Simulation summary

B2 NiAl [Pm-3m] by DFT-r2SCAN => volume 11.7 Å³/atom [measured: volume = 11.96 Å³/atom (diffraction)]
SrPbZr$_2$O$_6$ [Pmm2] by DFT-PBEsol => calculated E$_g$ 3.27 eV
HfTi$_3$O$_8$ [C2/m], (100) biaxial strain, ε = +3% by DFT-PBE => calculated E$_g$ 1.92 eV
rhombohedral Sb, (0001) biaxial strain, ε = +2.25% by DFT-r2SCAN => lowest ω$_{opt}$(Γ) (< 0 if imaginary) 93.94 1/cm
LaCu$_2$Si$_2$ [I4/mmm], uniaxial strain ε = +4.5% along [110] by DFT (LDA) => volume 16.6 Å³/atom
HfSnSi2O8 [Immm] by MACE-MPA-0 (machine-learned potential) => bulk modulus B 226 GPa
SiGe [Cm], uniaxial strain ε = +3% along [100] by Tersoff (force field) => volume 23.7 Å³/atom
cubic double perovskite Sr$_2$ZnWO$_6$, at 2 gigapascals by DFT (LDA) => conduction-band effective mass 1.58 m_e
MgGeN$_2$ [R-3m], uniaxial strain ε = -0.8% along [0001] by DFT-PBE => volume 9.6 Å³/atom
VWN$_2$ [Imm2], uniaxial strain ε = +2.4% along [001] by MACE-MPA-0 (machine-learned potential) => volume 9.5 Å³/atom
NbAlN [P31m] by DFT-PBE => ΔE$_f$ -0.55 eV/atom
WMoTe$_4$ [Pmma] by DFT-r2SCAN (remark: doubtful: it includes the strain energy of another functional's geometry) => ΔE$_f$ -0.18 eV/atom
BaPSe3 [P21/c] by DFT-PBEsol => ΔE$_f$ -1.03 eV/atom
MoSSe [P-6m2], +1.6% biaxial strain in the (0001) plane, other dimensions held by DFT-HSE06 => calculated E$_g$ 0.74 eV [measured: MoSSe (P3m1): band gap = 1.96 eV (film, 1 layer, 13 K, scanning tunnelling spectroscopy)]
DyFeB$_3$C [Pbam] by DFT-PBE => volume 9.3 Å³/atom
Pb$_2$Si$_4$C$_3$Ge$_3$ [P3m1] by optB88-vdW => volume 17.9 Å³/atom
RuNiCu [I4mm], on the lattice of CoNiCu by DFT-PBEsol => ρ$_{0λ}$ within the basal plane 4.816 10⁻¹⁶ Ω m², c-axis resistivity–mean free path product 7.739 10⁻¹⁶ Ω m²
wurtzite MgTe, uniaxial strain ε = +3% along [1-100] by DFT-PBEsol (remark: without LO-TO splitting) => maximum zone-center phonon frequency (no LO-TO splitting) 257 1/cm
Hf$_6$C$_5$ [C2/m], (001) biaxial strain, ε = +0.8% by PET-MAD-S 1.6 (machine-learned potential) => energy relative to the unstrained structure 2.200 meV/atom, avg. in-plane stress (+ = tension) 3.177 GPa
monoclinic In$_2$Ge$_2$O$_7$, at 6 gigapascals by DFT-PBE => calculated E$_g$ 2.09 eV [measured: In2Ge2O7 (C2/m) at ambient pressure: band gap = 4.43 eV]
HfTaSe4 [P2/m], +2.4% biaxial strain in the (100) plane, other dimensions held by PBE+D3(BJ) (remark: without LO-TO splitting) => maximum zone-center phonon frequency (no LO-TO splitting) 234 1/cm
IrNiSi$_2$ [Pmn2$_1$] by DFT (LDA) => electronic density of states near the Fermi level (within about 0.2 eV) 0.183 states/eV per atom
Sr$_3$SnTi$_2$O$_9$ [P-3m1] by optB86b-vdW => hole effective mass m$_h$* harmonically averaged over directions 1.088 m_e
HFeS$_2$ [Cmcm] by WC (remark: doubtful: it includes the strain energy of another functional's geometry) => ΔE$_f$ -0.32 eV/atom
Fe [Fm-3m] by DFT-PBEsol (remark: doubtful) => bulk modulus B 317 GPa [measured: Fe (Im-3m): bulk modulus = 168.3 GPa (isothermal)]
alpha-GeTe [R3m], +0.8% biaxial strain in the (0001) plane by DFT-PBEsol => lowest ω$_{opt}$(Γ) (< 0 if imaginary) 68.00 1/cm
TaHf2C3 [P-3m1] by PET-MAD-S 1.6 (machine-learned potential) => volume 12.0 Å³/atom
YCo$_2$Si$_2$ [I4/mmm] by DFT-r2SCAN => electronic density of states near the Fermi level (within about 0.2 eV) 0.430 states/eV per atom
In$_8$Sb$_5$As$_3$ [Pm] by DFT-PBE => ΔE$_f$ -0.14 eV/atom
Nb$_2$O$_5$ [P2/m] by DFT-PBE => shortest Nb–X distance (X any atom) 1.903 Å
Co$_4$Fe$_2$InGe [P4/nmm] by PET-OMat-S (machine-learned potential) => lowest ω$_{opt}$(Γ) (< 0 if imaginary) 84.66 1/cm
Ir2NiCu [I4/mmm] by MACE-MPA-0 (machine-learned potential) => lowest ω$_{opt}$(Γ) (< 0 if imaginary) 105.7 1/cm